Calculated properties

Crystal  Symmetry  lab value  Theory  Result
Mn₄VO₅  C2/m  -  r2SCAN+U  total magnetic moment per atom 0.00 μB per atom
FeOCl  Pmmn  formation enthalpy -1.431 eV/atom (powder, 298 K, calorimetry)  PBE  ΔEf -1.05 eV per atom
LaOsP  P2₁3  -  PBE  cell volume per atom 21.1 A^3/atom
Eu₃(BO₃)₂  R3̄  Eu3(BO3)2 (R-3c): volume 13.54 Å³/atom (diffraction)  r2SCAN  cell volume per atom 13.7 A^3/atom
Ni4Al3Sn  P4/mmm  -  r2SCAN  cell volume per atom 12.6 A^3/atom
LiAl₂B₆  R3̄m  -  PBE  ΔEf -0.14 eV per atom
Bi2HgF8  R-3m  -  PBEsol  calculated density 8.73 g/cm3
Mo₅O₁₄Cl₂  Pc  -  r2SCAN+rVV10  cell volume per atom 14.9 A^3/atom